Simulation summary

GaInS₃ (P6₁), uniaxial strain ∥ [0001]: -3% by r2SCAN -> CBM effective mass 0.26 m_0
Ti₂N₂Se (P3̄m1) by r2SCAN -> volume per atom 12.8 A^3/atom
Rh₃Ti (Pm3̄m), (110)-plane biaxial strain: +2.4% by LDA (remark: doubtful: the k-mesh, or the interpolation on it, may be too coarse) -> density of states within about 0.2 eV of the Fermi energy 1.023 states/eV per atom
hcp Ru (P63/mmc), -1.6% biaxial strain in the (0001) plane by EAM (force field) -> volume per atom 13.4 A^3/atom; vs expt.: unstrained Ru (P63/mmc): volume 13.57 Å³/atom (diffraction)
BaAgAl2 (R-3m) by r²SCAN+SOC -> volume per atom 27.0 A^3/atom
GaNb₄C₃ (P6₃/mmc), (0001)-plane biaxial strain: +0.8% by PET-MAD-S 1.6 (machine-learned potential) -> volume per atom 13.1 A^3/atom
CuPdPtFe (I4̄m2) by MACE-MPA-0 (machine-learned potential) -> heat of formation -0.19 eV atom⁻¹
BiLaKCsS₄ (P2/m) by mBEEF -> orientationally averaged effective hole mass (harmonic average) 1.009 m_0
CdSn₂S₃ (Cmmm), Cmmm site ordering by r2SCAN -> density of states within about 0.4 eV of the Fermi energy 0.115 states/eV per atom, ΔE relative to the I4/mmm configuration 17.98 meV atom⁻¹
Hg₃PbS₂Se₂ (Fmm2) by PBEsol -> calculated lowest direct bandgap 1.199 eV
Ni₂RhIr₇ (P3m1), uniaxial strain ∥ [0001]: -3% by PBEsol -> E(ε) − E(0) 16.57 meV atom⁻¹, uniaxial stress (tension positive) -13.80 GPa
Hf5Te4 (I4/m) by HSE06 -> volume per atom 24.0 A^3/atom
Pb₂SBr₂ (R3̄m) by evGW0@r²SCAN -> calculated lowest direct bandgap 2.382 eV
In₂B₄PSb₅ (P3m1), (0001)-plane biaxial strain: +0.75% by HLE17 -> density of states within about 0.4 eV of the Fermi energy 0.341 states/eV per atom
Fe₂La₂O₃S₂ (I4/mmm), uniaxial strain ∥ [110]: +1.2% by r2SCAN (remark: doubtful: the average over energy may be far from the value at the Fermi level itself, and can even change the other way) -> density of states within about 0.2 eV of the Fermi energy 0.262 states/eV per atom
AlMnRuZr (F4̄3m) by MACE-MPA-0 (machine-learned potential) -> volume per atom 15.6 A^3/atom
tetragonal RuTa, external pressure of 8 GPa by BLYP -> volume per atom 16.1 A^3/atom; vs expt.: RuTa (P4/mmm) at ambient pressure: volume 15.37 Å³/atom (diffraction)
CdK₂GeO₄ (I4̄) by r2SCAN -> CBM effective mass 0.41 m_0
Ti7As (I4/mmm) by r2SCAN -> calculated density 5.107 g/cm³, average distance from each atom to its closest neighbor 2.780 Å, length of lattice vector a 3.931 Å, c-axis length 17.26 Å, ⟨d_NN⟩ (As site, 12-fold coordination) 2.869 Å
CoRu₇W₂ (P3m1) by r2SCAN -> net magnetic moment μ 0.12 Bohr magnetons per atom
SnSb₂Te₄ (R3̄m), uniaxial strain ∥ [11̄00]: -1.5% by r²SCAN+rVV10 -> E(ε) − E(0) 1.316 meV atom⁻¹, uniaxial stress (tension positive) -0.845 GPa
WZr₂Hf₃N₆ (P3m1) by HISS -> density of states within about 0.4 eV of the Fermi energy 0.236 states/eV per atom
pyrochlore scandium pyrosilicate, sheared by +2.25% between the [001] and [110] axes by r2SCAN (remark: doubtful) -> CBM effective mass 1.94 m_0
C₂₆H₁₀N₄ (P1̄), external pressure of 4 GPa by r²SCAN+D3(BJ) -> longest C bond length in the first coordination shell 1.443 Å, volumetric strain -17.32 %
SiH₂F₂ (C2/c) by HSE06+D3(BJ) (remark: doubtful: it includes the strain energy of another functional's geometry) -> heat of formation -1.61 eV atom⁻¹
C₁₀H₂₄N₂NiO₆ (C2) by HSE06 -> net magnetic moment μ 0.05 Bohr magnetons per atom
Cs4Rb2SbP (P-6m2), on the lattice of Cs4K2SbP by r2SCAN -> bulk modulus B_0 14 GPa
AlZnLa (P6₃mc) by HSE06 -> calculated energy band gap 0.00 eV
HfScP₂ (R3̄m) by RPA@r²SCAN (remark: doubtful: it includes the strain energy of another functional's geometry) -> heat of formation -1.48 eV atom⁻¹
Sc₃O₄Br (P4/mmm) by r2SCAN -> CBM effective mass 0.99 m_0
InMnRh₂ (P4/mmm) by PBEsol -> heat of formation -0.26 eV atom⁻¹
CrCu2 (I4/mmm) by HSE06 -> net magnetic moment μ 0.00 Bohr magnetons per atom